First-principles data

| Crystal | Symmetry | expt. | Theory | Mean atomic volume [Å³/atom] |
|---|---|---|---|---|
| Cu2CdGeSeTe3 | Cm | - | DFT (PBEsol) | 27 |
| mercury lead telluride Hg3PbTe4 | Pm-3m | - | MS2 | 29 |
| Sc-Pd compound ScPd8 | C2/m | - | SOGGA | 15 |
| Mg2BiPO6 | Cmcm | Mg2BiPO6 (Pnma): volume = 12.25 Å³/atom (diffraction) | HSE06 hybrid DFT | 12 |
| TlTaSe3 | Pnma | - | DFT (PBEsol) | 25 |
| Cu2ZnSiS2Te2 | Fmm2 | - | DFT (PBEsol) | 22 |
| TiNb2Si5Ge | C2 | - | PET-OMat-S (machine-learned potential) | 15 |
| Sr2N2Cl | C2/c | - | r2SCAN meta-GGA | 20 |
| barium copper oxide BaCu3O4 | Cmmm | volume = 14.97 Å³/atom (diffraction) | r2SCAN meta-GGA | 15 |
| gallium indium aluminum nitride GaIn3AlN5 | Imm2 | - | HSE06 hybrid DFT | 13 |
| AgMnSe2 | P-3m1 | - | r2SCAN+rVV10 | 20 |
| In6Al4P7NAs2 | Pm | - | DFT (PBEsol) | 23 |